| Crystal | Space group | System | Method | Result | observed |
|---|---|---|---|---|---|
| wurtzite boron phosphide | P63mc | +1.6% biaxial strain parallel to (11-20) | PBE+rVV10L | volume per atom 12 Å^3/atom | unstrained BP (F-43m): volume 11.77 Å³/atom (diffraction) |
| TiNbC2 | P4/mmm | - | PET-OMat-S (machine-learned potential) | formation energy per atom -0.7 eV/atom | - |